Task: estimate the PBEsol result for α-dilithium oxide.
Answer: Voigt-Reuss-Hill Poisson ratio ν<sub>VRH</sub> 0.166, polycrystalline P-wave velocity 9.379 km s⁻¹, S-wave velocity of the polycrystalline material 5.937 km s⁻¹ and Debye temperature Θ<sub>D</sub> from the average sound velocity 970.7 K

Task: estimate the PBEsol result for rock-salt potassium bromide.
Answer: Voigt-Reuss-Hill Poisson ratio ν<sub>VRH</sub> 0.279, polycrystalline P-wave velocity 3.090 km s⁻¹, S-wave velocity of the polycrystalline material 1.711 km s⁻¹ and Debye temperature Θ<sub>D</sub> from the average sound velocity 173.9 K
In the lab, it shows a Poisson's ratio of 0.283 (rock salt, 298 K, Hill average of single-crystal constants, ultrasonic pulse), a longitudinal speed of sound of 3.08 km/s (at 298 K), a transverse speed of sound of 1.685 km/s (NaCl structure, polycrystal, derived from elastic constants and density, VRH average) and a Debye temperature of 172 K (from elastic constants).

Q: What does PBEsol give for HfAu<sub>2</sub>In [Fm-3m]?
A: The Voigt-Reuss-Hill Poisson ratio ν<sub>VRH</sub> is 0.404.

Task: estimate the PBEsol result for osmium monosilicide [Pm-3m].
Answer: Voigt-Reuss-Hill Poisson ratio ν<sub>VRH</sub> 0.306, polycrystalline P-wave velocity 5.947 km s⁻¹, S-wave velocity of the polycrystalline material 3.145 km s⁻¹ and Debye temperature Θ<sub>D</sub> from the average sound velocity 448.7 K

Task: estimate the PBEsol result for KF [Fm-3m].
Answer: Voigt-Reuss-Hill Poisson ratio ν<sub>VRH</sub> 0.271, polycrystalline P-wave velocity 4.750 km s⁻¹, S-wave velocity of the polycrystalline material 2.663 km s⁻¹ and Debye temperature Θ<sub>D</sub> from the average sound velocity 332.4 K
As measured, it has a Poisson's ratio of 0.27 (rock salt, 298 K, Hill average of single-crystal constants, ultrasonic pulse), a longitudinal speed of sound of 4.63 km/s (rock salt, polycrystal), a transverse speed of sound of 2.55 km/s (rock salt, polycrystal) and a Debye temperature of 336 K (from elastic constants at 4.2 K).

Q: What does PBEsol give for Fe<sub>3</sub>Ag [Pm-3m]?
A: The Voigt-Reuss-Hill Poisson ratio ν<sub>VRH</sub> is 0.345, the polycrystalline P-wave velocity is 5.369 km s⁻¹, the S-wave velocity of the polycrystalline material is 2.610 km s⁻¹ and the Debye temperature Θ<sub>D</sub> from the average sound velocity is 375.4 K.

Q: What does PBEsol give for zinc-blende cadmium monosulfide [F-43m] (-2.25% biaxial strain in the (111) plane)?
A: The Voigt-Reuss-Hill Poisson ratio ν<sub>VRH</sub> is 0.388, the polycrystalline P-wave velocity is 4.253 km s⁻¹, the S-wave velocity of the polycrystalline material is 1.820 km s⁻¹ and the Debye temperature Θ<sub>D</sub> from the average sound velocity is 211.7 K.
As measured, unstrained CdS (P63mc) has a longitudinal speed of sound of 4.5 km/s (300 K) and a Debye temperature of 215 K (from elastic constants, low-temperature limit, T = 0). As measured, unstrained CdS (hexagonal, P63mc) has a Poisson's ratio of 0.38 (293 K, polycrystal average from single-crystal data). As measured, unstrained CdS (hexagonal, point group 6mm, P63mc) has a transverse speed of sound of 1800 m/s (single crystal, shear mode).

Q: What does LDA give for rock-salt calcium monotelluride?
A: The Voigt-Reuss-Hill Poisson ratio ν<sub>VRH</sub> is 0.243, the polycrystalline P-wave velocity is 4.192 km s⁻¹, the S-wave velocity of the polycrystalline material is 2.442 km s⁻¹ and the Debye temperature Θ<sub>D</sub> from the average sound velocity is 259.3 K.

Q: What does PBE give for B1 caesium bromide?
A: The Voigt-Reuss-Hill Poisson ratio ν<sub>VRH</sub> is 0.288, the polycrystalline P-wave velocity is 2.217 km s⁻¹, the S-wave velocity of the polycrystalline material is 1.210 km s⁻¹ and the Debye temperature Θ<sub>D</sub> from the average sound velocity is 108.8 K.
In the lab, CsBr (CsCl type, Pm-3m) shows a longitudinal speed of sound of 2.491 km/s (single crystal, 286 K, Hill average of single-crystal constants, ultrasonic pulse) and a transverse speed of sound of 1.413 km/s (single crystal, 286 K, Hill average of single-crystal constants, ultrasonic pulse). In the lab, CsBr (Pm-3m) shows a Debye temperature of 125 K. In the lab, CsBr (cubic, Pm-3m) shows a Poisson's ratio of 0.26 (polycrystal, 293 K).

Task: estimate the PBEsol result for TiSiC2 [P-4m2] (-2% biaxial strain in the (110) plane).
Answer: Voigt-Reuss-Hill Poisson ratio ν<sub>VRH</sub> 0.369, polycrystalline P-wave velocity 8.714 km s⁻¹, S-wave velocity of the polycrystalline material 3.965 km s⁻¹ and Debye temperature Θ<sub>D</sub> from the average sound velocity 590.3 K

Q: What does PBEsol give for Cs<sub>2</sub>LiBiCl<sub>6</sub> [Fm-3m]?
A: The Voigt-Reuss-Hill Poisson ratio ν<sub>VRH</sub> is 0.281, the polycrystalline P-wave velocity is 3.075 km s⁻¹, the S-wave velocity of the polycrystalline material is 1.696 km s⁻¹ and the Debye temperature Θ<sub>D</sub> from the average sound velocity is 183.5 K.

Q: What does PBEsol give for Au<sub>2</sub>Bi [Fd-3m] (at 2 GPa)?
A: The Voigt-Reuss-Hill Poisson ratio ν<sub>VRH</sub> is 0.391, the polycrystalline P-wave velocity is 3.289 km s⁻¹, the S-wave velocity of the polycrystalline material is 1.391 km s⁻¹ and the Debye temperature Θ<sub>D</sub> from the average sound velocity is 171.0 K.
In experiments on Au2Bi (cubic Laves phase, Fd-3m) at ambient pressure, the Debye temperature is 153 K (single crystal, calorimetric, low-temperature heat capacity).

Q: What does PBEsol give for rock-salt titanium(IV) carbide [Fm-3m] (at 6 GPa)?
A: The Voigt-Reuss-Hill Poisson ratio ν<sub>VRH</sub> is 0.223, the polycrystalline P-wave velocity is 10.42 km s⁻¹, the S-wave velocity of the polycrystalline material is 6.227 km s⁻¹ and the Debye temperature Θ<sub>D</sub> from the average sound velocity is 962.8 K.
In experiments on TiC (Fm-3m) at ambient pressure, the longitudinal speed of sound is 10.09 km/s (ceramic, 96% dense, pulse-echo ultrasonic), the transverse speed of sound is 6.1 km/s (ceramic, 96% dense, pulse-echo ultrasonic) and the Debye temperature is 935 K (300 K). In experiments on TiC (face centered cubic, Fm-3m) at ambient pressure, the Poisson's ratio is 0.19.

Task: estimate the PBEsol result for ordered Ga<sub>0.5</sub>In<sub>0.5</sub>Sb [C222].
Answer: Voigt-Reuss-Hill Poisson ratio ν<sub>VRH</sub> 0.369, polycrystalline P-wave velocity 3.334 km s⁻¹, S-wave velocity of the polycrystalline material 1.521 km s⁻¹ and Debye temperature Θ<sub>D</sub> from the average sound velocity 175.0 K

Task: estimate the PBEsol result for CsCl-type OsAl.
Answer: Voigt-Reuss-Hill Poisson ratio ν<sub>VRH</sub> 0.283, polycrystalline P-wave velocity 5.654 km s⁻¹, S-wave velocity of the polycrystalline material 3.112 km s⁻¹ and Debye temperature Θ<sub>D</sub> from the average sound velocity 434.4 K

Q: What does PBEsol give for zinc-blende beryllium telluride (-1% uniaxial strain along [111])?
A: The Voigt-Reuss-Hill Poisson ratio ν<sub>VRH</sub> is 0.228, the polycrystalline P-wave velocity is 4.777 km s⁻¹, the S-wave velocity of the polycrystalline material is 2.836 km s⁻¹ and the Debye temperature Θ<sub>D</sub> from the average sound velocity is 334.2 K.

Q: What does PBEsol give for zinc-blende cadmium(II) selenide?
A: The Voigt-Reuss-Hill Poisson ratio ν<sub>VRH</sub> is 0.366, the polycrystalline P-wave velocity is 3.591 km s⁻¹, the S-wave velocity of the polycrystalline material is 1.651 km s⁻¹ and the Debye temperature Θ<sub>D</sub> from the average sound velocity is 181.9 K.
In experiments on CdSe (P63mc), the Poisson's ratio is 0.37, the longitudinal speed of sound is 3.86 km/s (single crystal, 300 K, piezoelectrically active mode), the transverse speed of sound is 1.54 km/s (single crystal, 300 K, piezoelectrically active shear mode) and the Debye temperature is 180 K.

Q: What does PBEsol give for antiperovskite CdCNi<sub>3</sub> [Pm-3m]?
A: The Voigt-Reuss-Hill Poisson ratio ν<sub>VRH</sub> is 0.348, the polycrystalline P-wave velocity is 5.823 km s⁻¹, the S-wave velocity of the polycrystalline material is 2.812 km s⁻¹ and the Debye temperature Θ<sub>D</sub> from the average sound velocity is 422.2 K.
When it is measured, the Debye temperature is 352 K (calorimetric, specific heat).

Q: What does PBEsol give for rock-salt CsCl [Fm-3m]?
A: The Voigt-Reuss-Hill Poisson ratio ν<sub>VRH</sub> is 0.303, the polycrystalline P-wave velocity is 2.641 km s⁻¹, the S-wave velocity of the polycrystalline material is 1.404 km s⁻¹ and the Debye temperature Θ<sub>D</sub> from the average sound velocity is 135.3 K.
Experimentally, CsCl (CsCl structure, Pm-3m) has a transverse speed of sound of 1.585 km/s (polycrystal, derived from elastic constants and density, VRH average). Experimentally, CsCl (CsCl type, Pm-3m) has a Poisson's ratio of 0.265 (286 K, Hill average from single-crystal constants, ultrasonic pulse) and a longitudinal speed of sound of 2.809 km/s (298 K, Hill average from single-crystal constants, ultrasonic pulse). Experimentally, CsCl (Pm-3m) has a Debye temperature of 159 K (from elastic constants).

Task: estimate the PBEsol result for niobium(II) oxide [Pm-3m] (at 6 GPa).
Answer: Voigt-Reuss-Hill Poisson ratio ν<sub>VRH</sub> 0.262, polycrystalline P-wave velocity 8.228 km s⁻¹, S-wave velocity of the polycrystalline material 4.672 km s⁻¹ and Debye temperature Θ<sub>D</sub> from the average sound velocity 675.8 K
Experiment gives NbO (ordered defect NaCl, Pm-3m) at ambient pressure a Debye temperature of 657 K (calorimetric, extrapolated to 0 K).

Task: estimate the PET-OMAD-S (machine-learned potential) result for rock-salt lithium hydride.
Answer: Voigt-Reuss-Hill Poisson ratio ν<sub>VRH</sub> 0.124, polycrystalline P-wave velocity 10.18 km s⁻¹, S-wave velocity of the polycrystalline material 6.668 km s⁻¹ and Debye temperature Θ<sub>D</sub> from the average sound velocity 1097 K
Measurements on it find a Poisson's ratio of 0.106 (isotropic average of measured elastic constants), a longitudinal speed of sound of 10.15 km/s (polycrystal, 298 K, 7Li isotope, Voigt average of single-crystal constants, ultrasound), a transverse speed of sound of 7.18 km/s (polycrystal, 298 K, 6Li isotope, ultrasound) and a Debye temperature of 1190 K (calorimetric, 7LiH, low-temperature value).

Task: estimate the LDA result for L12 TiRh<sub>3</sub>.
Answer: Voigt-Reuss-Hill Poisson ratio ν<sub>VRH</sub> 0.269, polycrystalline P-wave velocity 6.589 km s⁻¹, S-wave velocity of the polycrystalline material 3.701 km s⁻¹ and Debye temperature Θ<sub>D</sub> from the average sound velocity 515.5 K
Experiment gives TiRh3 (Pm-3m) a Debye temperature of 526 K (calorimetric).

Q: What does PET-OMAD-S (machine-learned potential) give for β-mercury(II) sulfide [F-43m]?
A: The Voigt-Reuss-Hill Poisson ratio ν<sub>VRH</sub> is 0.390, the polycrystalline P-wave velocity is 3.175 km s⁻¹, the S-wave velocity of the polycrystalline material is 1.348 km s⁻¹ and the Debye temperature Θ<sub>D</sub> from the average sound velocity is 154.4 K.
Measurements on HgS (cinnabar, P3121) find a longitudinal speed of sound of 2.4 km/s and a transverse speed of sound of 1.27 km/s. Measurements on HgS (phase not stated) find a Debye temperature of 152 K (calorimetric, extrapolated to 0 K).

Task: estimate the PBE result for rock-salt RbCl [Fm-3m].
Answer: Voigt-Reuss-Hill Poisson ratio ν<sub>VRH</sub> 0.271, polycrystalline P-wave velocity 3.024 km s⁻¹, S-wave velocity of the polycrystalline material 1.694 km s⁻¹ and Debye temperature Θ<sub>D</sub> from the average sound velocity 167.7 K
In the lab, it shows a Poisson's ratio of 0.297 (rock salt, 295 K, Hill average from single-crystal stiffnesses, ultrasonic pulse), a longitudinal speed of sound of 3.07 km/s (rock salt, 298 K, Hill average from single-crystal stiffnesses, ultrasonic pulse), a transverse speed of sound of 1.65 km/s (298 K) and a Debye temperature of 168 K (298 K, from elastic constants, sound velocities).